BC2N (Amm2); r2SCAN+rVV10; magnetization M: 0.00 μB per atom
monoclinic calcium oxide (CaO2) (C2/c); r2SCAN+U, scaled to measurement; Eem(Mn²⁺) from r²SCAN+U: 1.42 eV
rhombohedral ordered Ba0.5Ca0.5TiO3 (R3m); r²SCAN; ρ_calc: 4.97 g/cm3; ΔE vs. competing phases: 50 meV atom⁻¹; energy of cohesion: 6.42 eV per atom
A15 Cr3Ge; GGA-PBEsol; cell volume per atom: 11.6 Å3/atom
orthorhombic LaIrCu4 intermetallic (Cmmm); r²SCAN; formation energy: -0.30 eV per atom
tetragonal HfSiS (P4/nmm); r2SCAN+rVV10; ρ_calc: 8.01 g/cm3; ΔE vs. competing phases: -104 meV atom⁻¹; energy of cohesion: 6.16 eV per atom; density of states at the Fermi energy: 0.12 per eV per atom
hexagonal NbIrSn intermetallic (P-62m); r²SCAN; magnetization M: 0.00 μB per atom
rhombohedral potassium cobalt sulfide (KCoS2) (R-3m); r2SCAN+rVV10; cell volume per atom: 18.1 Å3/atom
hexagonal rubidium thorium fluoride (Rb2ThF6) (P-62m); r²SCAN; formation energy: -3.88 eV per atom
Au on the Pd(100) seed (−2% strain, 0.003 ML/s deposition at 260 K); VASP (PBE); terrace diffusion barrier: 0.552 eV; step-descent barrier: 0.488 eV; log₁₀ of the surface density of islands in 1/cm²: 12.73; bare seed fraction at 1 ML: 6.76 %; fraction of atoms intermixed into the seed by exchange: 0.0 %
4H-SiC crystal grown in hydrogen (10^−1 bar, 2200 °C, anion share 1) with Al incorporated at 10^18.9 cm⁻³; VASP (PBEsol) (remark: hydrogen from H2 or its compound with the anion, whichever gives it the lower chemical potential); log10 of the free hole concentration p in cm⁻³: 18.16; acceptor level above the valence band maximum: 0.160 eV; supersaturation expressed as a chemical potential difference: -1.38 eV
WSe2, doped with 10^18 cm⁻³ Nb, grown at 600 °C with anion share 0.1; our DFT code (r2SCAN); log10 of the free hole concentration p in cm⁻³: 17.76; acceptor level above the valence band maximum: 0.0823 eV; supersaturation expressed as a chemical potential difference: -0.962 eV
chalcopyrite MgSiAs2 (I-42d); r²SCAN; calculated energy gap: 1.51 eV [lab value: band gap 1.83 eV]
rhombohedral ordered Hf0.5Ti0.5N (R-3m), face: (0 0 1), rich: N; r²SCAN; surface energy of the most stable (001) termination in the N-rich limit: 2.51 J/m²; work function of the most stable (001) termination in the N-rich limit: 6.97 eV
trigonal TlMnSbO6 (P312); r2SCAN+U; site magnetic moment (max.): 2.60 Bohr magnetons; saturation magnetisation μ_0M_s: 0.00 T; energy gain of the FM state over the most stable alternative spin configuration: -1 meV per magnetic atom
hexagonal Tb2ThAl6 intermetallic (P6/mmm), pH: 7; a Pourbaix diagram (r2SCAN, with tabulated energies of ions and oxides); aqueous decomposition free energy ΔG_pbx at 0 V and pH 7: 4.64 eV per atom; dissolved plus gaseous atom fraction on an O- and H-free basis (pH = 7, E = 0 V): 22 %; V(O-containing solid products)/V(parent) at pH 7, E = 0 V: 1.7